First-principles data

Task: estimate the GGA-PBEsol result for NiPt₅ [P4/mmm].
Answer: ΔEf 0.0 eV per atom

Q: What does r²SCAN give for CaSrSSe [R3m]?
A: The length of lattice vector a is 4.236 angstrom, the c is 20.79 angstrom, the ρ is 3.680 g cm⁻³ and the ⟨dNN⟩ is 2.956 angstrom.

Q: What does r²SCAN give for alpha-InCuSe₂ (remark: without LO-TO splitting)?
A: The top zone-centre optical mode is 211 1/cm.
When it is measured, the highest zone-centre phonon is 212 cm⁻¹ (unpolarised far-infrared reflectivity).

Q: What does GGA-PBEsol give for Y₂Ag [P4/mmm]?
A: The bulk modulus B is 58 GPa.

Task: estimate the HSE06 result for SnCa₃Se₄ [P4/mmm] (-2.4% (001) biaxial strain, out-of-plane dimension fixed).
Answer: computed smallest direct gap 0.498 eV, elastic strain energy 14.28 meV/atom and half-trace of the in-plane stress tensor (compression negative) -3.837 GPa

Task: estimate the SevenNet-0 (machine-learned potential) result for AgAuNb [Cmme] (remark: doubtful: it relaxed to a cell whose proportions differ from the given one's by over 8%; without LO-TO splitting).
Answer: top zone-centre optical mode 192 1/cm

Q: What does PET-OMAD-S (machine-learned potential) give for MoHfB₄ [P6/mmm]?
A: The average volume per atom is 9 Å3/atom.

Task: estimate the HSE06 result for Al₂GaInP₂Sb₂ [P2] (+2.4% (001) biaxial strain, out-of-plane dimension fixed).
Answer: lowest zone-centre optic mode frequency (negative when imaginary) 66.12 1/cm

Q: What does HSE06 give for Zn₄AsPN₆ [Cm] (under biaxial strain of -1% in the (010) plane)?
A: The computed electronic band gap is 3.6 eV.

Q: What does PBEsol+D3(BJ) give for AuSrBaAs [F-43m]?
A: The average volume per atom is 27 Å3/atom.

Task: estimate the PBEsol+D3(BJ) result for InAg [Amm2] (remark: doubtful: it includes the strain energy of another functional's geometry).
Answer: ΔEf 0.1 eV per atom

Task: estimate the r²SCAN result for CaSi2 [P4332].
Answer: Hill shear modulus 26.15 GPa, aggregate Young's modulus Y (VRH) 69.69 GPa, C11 86.37 GPa, C12 61.03 GPa, C44 42.29 GPa and νH 0.333